Computed values

Task: estimate the DFT-PBEsol result for rhombohedral ScBS<sub>3</sub> [R-3c, no. 167].
Answer: enthalpy of formation -1.1 eV/atom

Task: estimate the DFT (LDA) result for orthorhombic NbRuIrCo [Pmmm, no. 47] (pressure: 4.5 GPa).
Answer: calculated band gap 0.0 eV

Task: estimate the DFT (LDA) result for rhombohedral CsK<sub>2</sub>Ag<sub>3</sub>Sb<sub>2</sub> [R-3m, no. 166] (remark: doubtful).
Answer: hole effective mass m<sub>h</sub>* harmonically averaged over directions 0.503 m_0

Q: What does DFT-PBEsol give for hexagonal Ti<sub>2</sub>WCu<sub>6</sub> [P6/mmm, no. 191]?
A: The average volume per atom is 13 A^3/atom.

Task: estimate the r²SCAN+D3(BJ) result for monoclinic Nb4C2SeSTe2 [Cm, no. 8] (+0.5% biaxial strain in the (100) plane).
Answer: a-axis lattice constant 19.36 Å, unit cell dimension b 3.366 Å, unit cell dimension c 5.822 Å, crystal density 6.990 g cm⁻³, nearest-neighbor distance averaged over all atoms 2.421 Å and shortest Se–neighbor distance in the first coordination shell 2.612 Å

Task: estimate the DFT-r2SCAN result for monoclinic Ba<sub>4</sub>SiGeS<sub>4</sub>Se<sub>4</sub> [Pm, no. 6] (under uniaxial strain of +0.75% in the [010] direction).
Answer: a-axis lattice constant 6.965 Å, unit cell dimension b 6.931 Å, unit cell dimension c 9.036 Å, crystal density 4.398 g cm⁻³, nearest-neighbor distance averaged over all atoms 2.507 Å and shortest Ba–neighbor distance in the first coordination shell 3.197 Å

Task: estimate the MACE-MPA-0 (machine-learned potential) result for Ti4Cd3Hg [I4/mmm].
Answer: average volume per atom 19 A^3/atom

Task: estimate the PET-OMat-S (machine-learned potential) result for tetragonal HfPt<sub>6</sub>Ga [P4/mmm, no. 123].
Answer: average volume per atom 16 A^3/atom

Q: What does SOGGA give for BaSF [C2/m] (remark: without LO-TO splitting)?
A: The highest Γ-point phonon frequency is 506 cm⁻¹.

Task: estimate the DFT-HSE06 result for tetragonal Ga<sub>2</sub>PBi [P-4m2, no. 115] (at the lattice parameters of Ga<sub>2</sub>PSb).
Answer: calculated band gap 0.2 eV

Task: estimate the DFT-PBEsol result for trigonal CaMn<sub>2</sub>As<sub>2</sub> [P-3m1, no. 164] (remark: not the ground state).
Answer: net magnetization 0.9 μB/atom

Q: What does DFT-HSE06 give for tetragonal ordered GeS<sub>0.5</sub>Se<sub>0.5</sub> [I-42d, no. 122]?
A: The calculated band gap is 0.0 eV.
As measured, GeS0.5Se0.5 (alloy, Pnma) has a band gap of 1.28 eV (optical absorption).

Q: What does PET-OMAD-S (machine-learned potential) give for rhombohedral Ti<sub>2</sub>GaN [R-3m, no. 166] (pressure: 20 GPa)?
A: The average volume per atom is 11 A^3/atom.

Q: What does DFT-HSE06 give for tetragonal SnMoO<sub>4</sub> [I4<sub>1</sub>md, no. 109] (remark: not the ground state)?
A: The maximum local spin moment is 1.304 μ_B.

Task: estimate the MS0 result for trigonal CaSn<sub>2</sub>S<sub>3</sub> [P-3m1, no. 164].
Answer: average volume per atom 25 A^3/atom

Task: estimate the PET-OMat-S+D3(BJ) (machine-learned potential) result for hexagonal Lu<sub>2</sub>O<sub>2</sub>S [P6<sub>3</sub>/mmc, no. 194] (remark: without LO-TO splitting).
Answer: highest Γ-point phonon frequency 542 cm⁻¹